{"compound": "ordered Cd0.25Mg0.125Zn0.625Te", "space_group": "Cm", "method": "optB88-vdW", "remark": "doubtful: it includes the strain energy of another functional's geometry", "energy of formation [eV/atom]": -0.43}
{"compound": "Sc2O", "space_group": "I41/amd", "system": "(110) surface, 10.8 Å film", "method": "r²SCAN+D3(BJ)-ATM", "work function [eV]": 3.18}
{"compound": "BaIr2Sn2", "space_group": "I4/mmm", "system": "(100) surface, 8.9 Å film", "method": "BEEF-vdW", "density of states within about 0.2 eV of the Fermi level [states/eV per atom]": 0.559}
{"compound": "RhCoZnGa", "space_group": "F-43m", "system": "Pb_Ga defect, 1 in every 8 substituted", "method": "DFT (PBEsol)", "density of states within about 0.4 eV of the Fermi level [states/eV per atom]": 0.571}
{"compound": "Pd5Cu4", "space_group": "I4/mmm", "system": "(101) surface, 13.4-Å-thick slab", "method": "SOGGA", "density of states within about 0.2 eV of the Fermi level [states/eV per atom]": 0.963}
{"compound": "bismuth triselenide", "space_group": "P21/m", "method": "hybrid DFT (HSE06)", "volume [Å³/atom]": 32.5, "experiment": "Bi2Se3 (R-3m): volume 28.38 Å³/atom (diffraction)"}
{"compound": "NiSn4", "space_group": "P4/nbm", "system": "Al_Sn defect, dopant: Al, 12.5%", "method": "PBEsol+SOC", "density of states within about 0.4 eV of the Fermi level [states/eV per atom]": 0.439}
{"compound": "MnBi2S4", "space_group": "P-1", "system": "Fe_Mn defect (site 2 of 2), 1 in every 4 substituted", "method": "DFT (r2SCAN)", "remark": "not the ground state", "substitution energy [eV]": 1.49}
{"compound": "Nb2MnFe2Al", "space_group": "Cmcm", "method": "DFT (r2SCAN)", "density [g/cm³]": 7.565, "mean distance to the nearest neighbour [Å]": 2.541, "lattice constant a [Å]": 4.846, "lattice constant b [Å]": 8.516, "lattice constant c [Å]": 8.072, "mean distance from Mn to its 12 nearest neighbours [Å]": 2.662}
{"compound": "BeCd3S4", "space_group": "I-42m", "method": "r²SCAN+D3(BJ)", "computed widest gap near the Fermi level [eV]": 2.119, "computed gap between filled and empty levels [eV]": 2.119}
{"compound": "Ir2RhPt", "space_group": "P4/mmm", "system": "Pt_Ir⁰ defect, cell size N_atoms = 32", "method": "optB88-vdW", "density of states within about 0.4 eV of the Fermi level [states/eV per atom]": 1.309}
{"compound": "hafnium monosilicide", "space_group": "Fm-3m", "method": "hybrid DFT (HSE06)", "computed band gap [eV]": 0.00}
{"compound": "ZrTiSe2Te2", "space_group": "P2/m", "system": "sheet, 1 layer", "method": "r²SCAN+D3(BJ)", "work function [eV]": 5.11}
{"compound": "Ca4NiO6", "space_group": "R-3c", "system": "Sc_Ca defect (8-fold site), dopant: Sc, 6.25%", "method": "DFT (r2SCAN)", "net spin moment of the cell [μB]": 1, "largest spin moment on one atom [μB]": 0.496}
{"compound": "Ir3Ni7", "space_group": "C2/m", "system": "(110) surface, 10.4 Å film", "method": "r²SCAN+rVV10", "remark": "doubtful: it includes the strain energy of another functional's geometry", "surface energy [J/m2]": 3.09}
{"compound": "ordered ZrTiGe0.5Si0.5", "space_group": "P4mm", "system": "In_Si defect, 1 in every 4 substituted", "method": "DFT (r2SCAN)", "density of states within about 0.4 eV of the Fermi level [states/eV per atom]": 0.828}
{"compound": "CsGeO6I", "space_group": "P312", "system": "Li_i⁰ defect, 27 atoms per supercell, pure elements as reference", "method": "r²SCAN+rVV10", "remark": "doubtful: it includes the strain energy of another functional's geometry", "defect formation energy [eV]": -2.12}
{"compound": "IrCo2Cu2Al5", "space_group": "C2/m", "system": "(010) surface, 8.0-Å-thick slab", "method": "hybrid DFT (HSE06)", "computed band gap [eV]": 0.00}
{"compound": "IrNi", "space_group": "R-3m", "system": "(10-10) surface, 5.3-Å-thick slab", "method": "hybrid DFT (HSE06)", "remark": "doubtful", "work function [eV]": 4.65}
{"compound": "scandium tantalate", "space_group": "P21", "method": "SevenNet-0 (machine-learned potential)", "volume [Å³/atom]": 11.2}
{"compound": "MnFe4Ni5", "space_group": "P4/m", "system": "(110) surface, 15.6-Å-thick slab", "method": "DFT (PBEsol)", "density of states within about 0.2 eV of the Fermi level [states/eV per atom]": 0.960, "spin polarisation near the Fermi level [%]": -14.77, "largest spin moment on one atom [μB]": 3.086}
{"compound": "La4Zn2In", "space_group": "R-3m", "system": "(10-11) surface, 8.9-Å-thick slab", "method": "r²SCAN+SOC", "density of states within about 0.2 eV of the Fermi level [states/eV per atom]": 0.855}
{"compound": "2H β-gallium(II) selenide", "system": "B_Ga defect, 1 in every 16 substituted", "method": "HSE06+D3(BJ)", "remark": "doubtful: it includes the strain energy of another functional's geometry", "substitution energy [eV]": 1.80}
{"compound": "CoNi2Cu", "space_group": "P4/mmm", "method": "hybrid DFT (HSE06)", "remark": "doubtful: the cells may be in different spin or electronic states, so their differences needn't come from the stated change", "net moment [μB/atom]": 0.85}
{"compound": "RbYTlInI6", "space_group": "R3", "method": "DFT-LDA", "volume [Å³/atom]": 42.6}
{"compound": "Y4CBi2", "space_group": "Fmmm", "method": "DFT (r2SCAN)", "computed band gap [eV]": 0.00}
{"compound": "ordered In0.125Al0.875N", "space_group": "Pm", "system": "V_N⁰ defect (site 5 of 8), cell size N_atoms = 32", "method": "r²SCAN+D3(BJ)", "computed widest gap near the Fermi level [eV]": 2.352, "computed gap between filled and empty levels [eV]": 0.000}
{"compound": "In4GaAl2As7", "space_group": "Cm", "system": "Sb_As defect (site 3 of 7), 1 in every 21 substituted", "method": "hybrid DFT (HSE06)", "remark": "doubtful: it includes the strain energy of another functional's geometry", "substitution energy [eV]": 0.52}
{"compound": "CuBC4N4", "space_group": "P-43m", "system": "Br substituting for B, 1 in 4", "method": "DFT (r2SCAN)", "mean distance from the doped site to its 4 nearest neighbours [Å]": 2.484, "change in volume per atom [%]": 13.59}
{"compound": "Hf3RuPd2", "system": "film with its surfaces parallel to the (110) planes, roughly 9 angstroms thick", "method": "BEEF-vdW", "density of states within about 0.2 eV of the Fermi level [states/eV per atom]": 0.752}
{"compound": "BaSr3Pd", "space_group": "Pm-3m", "system": "Rb_Ba defect, 1 in every 8 substituted", "method": "DFT (r2SCAN)", "lattice constant a [Å]": 6.163, "mean distance from the doped site to its 12 nearest neighbours [Å]": 4.387, "change in volume per atom [%]": 0.447}
{"compound": "CoAg", "space_group": "P-3m1", "system": "(10-10) surface, 7.0-Å-thick slab", "method": "DFT (r2SCAN)", "surface energy [J/m2]": 1.08}